Task: estimate the DFT-PBEsol result for ScAsO₃ in #160.
Answer: formation energy -2.43 eV per atom

Task: estimate the DFT (LDA) result for Nb4Ni3Rh in Pmmm (remark: doubtful: it includes the strain energy of another functional's geometry).
Answer: formation energy -0.21 eV per atom

Q: What does PET-OMat-S (machine-learned potential) give for TiRh in #123?
A: The formation energy is -0.74 eV per atom.
In the lab, TiRh (phase not stated) shows a formation enthalpy of -143 kJ/mol, or -0.741 eV/atom (calorimetry at 1400 K, high-temperature mixing calorimetry).

Task: estimate the SevenNet-l3i5 (machine-learned potential) result for TaTi₂O₆ in #149.
Answer: formation energy -2.86 eV per atom

Task: estimate the RPA@r²SCAN result for LaGaO3 in Pm-3m.
Answer: formation energy -2.91 eV per atom

Task: estimate the DFT (r2SCAN) result for Zr3Ru3Si2Ge in P-62m (P-62m order with 42% unlike pairs).
Answer: formation energy -0.96 eV per atom

Task: estimate the DFT (r2SCAN) result for beta-Fe₂PO₅ in #141 (remark: not the ground state).
Answer: formation energy -2.02 eV per atom

Task: estimate the DFT (r2SCAN) result for GeO2 in C2/m.
Answer: formation energy -1.82 eV per atom
Experimentally, GeO2 (P3121) has a formation enthalpy of -550 kJ/mol, or -1.9 eV/atom (298 K, thermochemical tables).

Q: What does rSCAN give for RbTl₃I₄ in #65 (remark: doubtful: it includes the strain energy of another functional's geometry)?
A: The formation energy is -1.09 eV per atom.

Q: What does OFR2 give for Y₆TaO₁₂ in #148 (remark: doubtful: it includes the strain energy of another functional's geometry)?
A: The formation energy is -3.50 eV per atom.

Task: estimate the DFT-PBEsol result for Ru₃NiAl₄ in #65.
Answer: formation energy -0.68 eV per atom

Task: estimate the OFR2 result for Mn₂Cu₃Ge in #194 (remark: not the ground state).
Answer: formation energy 0.05 eV per atom

Q: What does PET-OMAD-S (machine-learned potential) give for LuMoN2 in R-3m?
A: The formation energy is -1.10 eV per atom.

Q: What does r²SCAN+rVV10 give for YPt₂Ge₂ in #129?
A: The formation energy is -0.94 eV per atom.

Task: estimate the MS0 result for SrCuPb in P63/mmc (remark: doubtful: it relaxed to a cell whose proportions differ from the given one's by over 8%).
Answer: formation energy -0.34 eV per atom

Q: What does DFT-PBEsol give for TaNbO₅ in #129?
A: The formation energy is -2.79 eV per atom.

Q: What does rMS-RPBEl give for Ba2HfFeO6 in Fm-3m?
A: The formation energy is -2.47 eV per atom.

Task: estimate the MACE-MPA-0 (machine-learned potential) result for Mn₂Fe₂Ni₃ in #44.
Answer: formation energy 0.02 eV per atom

Q: What does SevenNet-l3i5 (machine-learned potential) give for LuCoGe₃ in #107?
A: The formation energy is -0.46 eV per atom.

Q: What does PBEsol+SOC give for Pt₂Ag₃ in #139 (remark: doubtful: it includes the strain energy of another functional's geometry)?
A: The formation energy is 0.04 eV per atom.

Task: estimate the DFT (LDA) result for LaMoSbO6 in P312 (remark: doubtful: it includes the strain energy of another functional's geometry).
Answer: formation energy -2.50 eV per atom

Task: estimate the MACE-MPA-0 (machine-learned potential) result for Mg4CdSnS6 in P2/m.
Answer: formation energy -1.06 eV per atom

Q: What does hybrid DFT (HSE06) give for PbHOBr in #186 (remark: doubtful: it includes the strain energy of another functional's geometry)?
A: The formation energy is -1.09 eV per atom.

Task: estimate the DFT (LDA) result for copper(II) iodide (CuI₂) in #12.
Answer: formation energy -0.45 eV per atom

Task: estimate the vdW-DF3-opt1 result for Pd₃Cu₇ in #12 (remark: doubtful: it includes the strain energy of another functional's geometry).
Answer: formation energy -0.10 eV per atom

Task: estimate the DFT (r2SCAN) result for Ta₂NbSiC₄ in #156.
Answer: formation energy -0.08 eV per atom

Q: What does SevenNet-l3i5 (machine-learned potential) give for LaLuCu₂O₄ in #164?
A: The formation energy is -2.34 eV per atom.

Q: What does rMS-RPBEl give for Mo2ZrSe5Te in P3m1 (remark: doubtful: it includes the strain energy of another functional's geometry)?
A: The formation energy is -0.54 eV per atom.

Q: What does DFT (r2SCAN) give for CrAgNi₂ in #22 (remark: doubtful: it includes the strain energy of another functional's geometry)?
A: The formation energy is 0.26 eV per atom.

Q: What does DFT (LDA) give for Mn₅Al in #65 (remark: doubtful: it includes the strain energy of another functional's geometry)?
A: The formation energy is -0.10 eV per atom.

Q: What does MS2 give for Ba₂SrIrSe₆ in #225 (remark: doubtful: it includes the strain energy of another functional's geometry)?
A: The formation energy is -1.05 eV per atom.

Task: estimate the DFT-PBEsol result for LiBa2AgAs2 in P-6m2.
Answer: formation energy -0.91 eV per atom